First-principles data

- Mn2FeCo4Ni5 (No. 25), +1.5% isotropic strain within the (001) plane: MACE-MPA-0 (machine-learned potential) cell volume per atom 11.5 A^3/atom
- YN2 (No. 225): LDA near-Fermi-level density of states (DOS, window half-width ≈ 0.2 eV) 1.151 states/eV per atom, mean Fermi velocity ⟨vF⟩ 3.793 10⁵ m/s
- cubic tungsten trioxide, under 5 GPa: HSE06 (remark: doubtful) effective mass of electrons 0.26 m₀ [experimental value: WO3 (P21/c) at ambient pressure: electron mass 0.9 m_e (298 K, approximate value)]
- Cr2C (Fddd), -3% biaxial strain in the (001) plane: PBEsol calculated band gap Eg 0.00 eV
- 15R-zinc sulfide (No. 160), shear strain of +1.5% between the [1-100] and [11-20] directions: MS1 calculated minimum direct band gap 2.732 eV [experimental value: unstrained ZnS (zinc blende, F-43m): band gap 3.68 eV (direct, bulk)]
- CrV2WN4 (No. 187), under uniaxial strain of +3% in the [0001] direction, other dimensions fixed: PBEsol near-Fermi-level density of states (DOS, window half-width ≈ 0.2 eV) 0.554 states/eV per atom, energy difference ΔE with respect to the unstrained lattice 20.00 meV atom⁻¹, uniaxial stress (+ tensile, − compressive) 24.45 GPa
- manganese ditelluride (MnTe2) (No. 64), +1.6% isotropic strain within the (001) plane: HSE06 magnetic moment 1.05 μB/atom
- InGa5AsBi5 (No. 156): PET-MAD-S 1.6 (machine-learned potential) bulk modulus B0 45 GPa
- In2BiSe (No. 166): HSE06 near-Fermi-level density of states (DOS, window half-width ≈ 0.4 eV) 0.376 states/eV per atom
- Sr2Pt3AuGa4 (No. 115): HSE06 calculated band gap Eg 0.00 eV
- RhAuCu4 (Pmmm), -1.5% biaxial strain in the (001) plane: r2SCAN cell volume per atom 12.9 A^3/atom
- MgMnSe2 (No. 115), under 6 GPa: LDA highest spin moment of any atom 4.317 Bohr magnetons
- Fe6GaTl (No. 123), -0.75% isotropic strain within the (001) plane: LDA magnetic moment 1.71 μB/atom
- Mg6TiSe8 (No. 225): r2SCAN+rVV10 effective mass of electrons 1.20 m₀
- HfTi2C2 (P63/mmc): PBEsol unit-cell parameter a 3.135 angstrom, unit-cell edge length c 15.45 angstrom, density 7.536 g/cm³, mean distance to the closest neighbouring atom 2.123 angstrom
- Na4AlGaF10 (No. 12), shear strain of +3.6% between the [100] and [010] directions: HSE06 calculated minimum direct band gap 8.254 eV, median optical transition energy E_med 18.15 eV
- h-boron nitride (No. 194), -1.5% isotropic strain within the (0001) plane: GW (G₀W₀@PBEsol) calculated minimum direct band gap 5.288 eV [experimental value: BN (hexagonal (layered), P63/mmc): smallest direct gap 6.42 eV (film, 300 K, photocurrent excitation spectroscopy)]
- Ni5Cu (No. 187), +0.75% isotropic strain within the (0001) plane: vdW-DF2 near-Fermi-level density of states (DOS, window half-width ≈ 0.2 eV) 1.709 states/eV per atom, spin polarization P close to the Fermi level -76.77 %, highest spin moment of any atom 0.582 Bohr magnetons
- Na2InBiI6 (No. 146), +0.5% isotropic strain within the (0001) plane: GLLB-SC calculated band gap Eg 2.80 eV
- H4MnO2Cl2 (No. 12), -1.5% strain applied along the [001] axis: PBEsol (remark: not the ground state) cell volume per atom 12.6 A^3/atom [experimental value: unstrained H4MnO2Cl2 (C2/m): volume 13.22 Å³/atom (diffraction)]
- PtCu3Al4 (No. 229): HSE06 calculated band gap Eg 0.00 eV
- Y2CoCu (No. 123): HSE06 (remark: not the ground state) near-Fermi-level density of states (DOS, window half-width ≈ 0.2 eV) 0.514 states/eV per atom, spin polarization P close to the Fermi level 6.68 %, highest spin moment of any atom 1.787 Bohr magnetons
- Re3FePdNi3 (P4mm), on the lattice of Co3FePdNi3: r2SCAN magnetic moment 0.44 μB/atom
- rhombohedral perovskite lanthanum chromite, +1.5% isotropic strain within the (10-10) plane: mBJ highest spin moment of any atom 2.640 Bohr magnetons [experimental value: unstrained LaCrO3 (Pnma): ordered moment 2.49 μB (powder, for Cr, neutron diffraction)]